Calculated properties

- cubic Ti2CoPb (No. 216), on the lattice of Ti2CoAl: LDA net magnetization 0.7 μB per atom
- rhombohedral V3Mo3Au2 (No. 155): LDA net magnetization 0.2 μB per atom
- hexagonal VPtSi (No. 194): r2SCAN net magnetization 0.8 μB per atom
- hexagonal GdIr3Pt2 (No. 191): PBEsol+SOC net magnetization 1.1 μB per atom
- Heusler TiCo2Sn (No. 225): MS1 net magnetization 0.5 μB per atom; vs expt.: saturation moment per atom = 0.5 μB (L2_1 Heusler)
- tetragonal Sr2MnO2Cl2 (No. 139): optB86b-vdW net magnetization 0.7 μB per atom
- Ni3In (Pm-3m), +2.4% uniaxial strain along [001]: AM05 net magnetization 0.2 μB per atom
- LuCo4Ga (F-43m): LDA (VWN) net magnetization 0.7 μB per atom
- tetragonal CoPt2Sn (No. 123): PBEsol+SOC (remark: not the ground state) net magnetization 0.3 μB per atom
- monoclinic MoInOCl4 (No. 5): HSE06 net magnetization 0.1 μB per atom
- orthorhombic ordered Mo0.5W0.5Co3 (No. 65): r2SCAN net magnetization 0.6 μB per atom
- zinc-blende NiN, on the lattice of MnN: HSE06 net magnetization 0.0 μB per atom
- orthorhombic TaWV2S8 (No. 25), +2.4% biaxial strain in the (010) plane, other dimensions held: HSE06+D3(BJ) net magnetization 0.2 μB per atom
- trigonal SnMn2S6 (No. 164), on the lattice of TiMn2S6: r2SCAN net magnetization 0.7 μB per atom
- tetragonal MnFeO2 (No. 123): rVV10 net magnetization 1.7 μB per atom
- tetragonal LaMn2AlGaSi (No. 99): LDA net magnetization 0.2 μB per atom
- Ir2Co5NiGe4 (Fmm2): PBEsol net magnetization 0.4 μB per atom
- VCrIr3Fe3 (P-6m2): PBEsol+SOC (remark: doubtful) net magnetization 0.5 μB per atom
- tetragonal Y4Fe4B3C (No. 107): PBEsol (remark: doubtful: it relaxed to a cell whose proportions differ from the given one's by over 8%) net magnetization 0.2 μB per atom
- cubic ScFe2In (No. 225): HSE06 net magnetization 1.3 μB per atom
- L10 NiFe, +1.5% uniaxial strain along [100]: r2SCAN net magnetization 1.8 μB per atom; vs expt.: unstrained Fe0.5Ni0.5 (alloy, Fm-3m): saturation moment per atom = 1.69 μB (experimental value quoted from Swartzendruber et al.)
- tetragonal Sc2MnAgC (No. 123): r2SCAN net magnetization 0.0 μB per atom
- 1T-VTe2 (No. 164), +6.75% shear strain between [1-100] and [11-20]: r2SCAN net magnetization 0.4 μB per atom
- tetragonal LaCo2Ga2B (No. 123): LDA net magnetization 0.2 μB per atom